With PBEsol on HSE06 bands + spin-orbit coupling, we obtain for hexagonal molybdenum ditelluride (+2% isotropic strain within the (0001) plane) an isotropically averaged electron mobility μ_e at 300 K of 129.1 cm2/V·s, an average electron mobility μ_e parallel to the strain plane at 300 K of 193.4 cm2/V·s, an electron mobility μ_e normal to the strain plane at 300 K of 0.477 cm2/V·s, a one-third of the trace of the hole mobility tensor at 300 K of 110.2 cm2/V·s, an average μ_h in the strain plane at 300 K of 138.7 cm2/V·s and a component of the hole mobility tensor normal to the strained plane at 300 K of 53.23 cm2/V·s. With PBEsol on HSE06 bands + spin-orbit coupling, we obtain for cinnabar (mercuric sulfide) an isotropically averaged electron mobility μ_e at 300 K of 46.96 cm2/V·s, a μ_e in the basal plane at 300 K of 39.02 cm2/V·s, an electron mobility μ_e in the c direction at 300 K of 62.83 cm2/V·s, an electron mobility μ_e in the loading direction at T = 300 K of 62.83 cm2/V·s and an average electron mobility perpendicular to the stress at 300 K of 39.02 cm2/V·s. In the lab, it shows an electron mobility of 50 cm²/(V s) (cinnabar (trigonal)), an electron mobility of 10 cm²/(V s) (cinnabar, single crystal, in the basal plane, 300 K, natural crystal, maximum value) and an electron mobility of 45 cm²/(V s) (α, along c). With PBEsol on HSE06 bands + spin-orbit coupling, we obtain for ordered Ga0.5Al0.5N [R3m] (-1% uniaxial strain parallel to [11-20]) (remark: doubtful: the differences between the cells may be largely numerical noise or rounding) an isotropically averaged electron mobility μ_e at 300 K of 1430 cm2/V·s and an electron mobility μ_e in the loading direction at T = 300 K of 1446 cm2/V·s. In the lab, Ga0.5Al0.5N (alloy, P63mc) shows an electron mobility of 33.6 cm²/(V s) (film, doped, 1.4e+18 carriers per cm³, 295 K, Hall mobility, van der Pauw Hall effect). Calculations on Sc2GaN3 [P-3m1] (+1% isotropic strain within the (0001) plane) with PBEsol on HSE06 bands + spin-orbit coupling yield an isotropically averaged electron mobility μ_e at 300 K of 333.6 cm2/V·s, an average electron mobility μ_e parallel to the strain plane at 300 K of 337.2 cm2/V·s, an electron mobility μ_e normal to the strain plane at 300 K of 326.5 cm2/V·s, a one-third of the trace of the hole mobility tensor at 300 K of 191.5 cm2/V·s, an average μ_h in the strain plane at 300 K of 75.00 cm2/V·s and a component of the hole mobility tensor normal to the strained plane at 300 K of 424.6 cm2/V·s.